Compound; Symmetry; Case; Method; Result; experiment
CrSBr; C2/m; -; HLE17; max. atomic spin moment m_s 3.438 μ_B; CrSBr (orthorhombic FeOCl-type, Pmmn): ordered moment = 3.09 μB (for Cr, 1.8 K, neutron powder diffraction)
cubic PdSe2; -; under an applied pressure of 15 GPa; GAM; atomic volume 19 A^3/atom; PdSe2 (Pbca) at ambient pressure: volume = 21.20 Å³/atom (diffraction)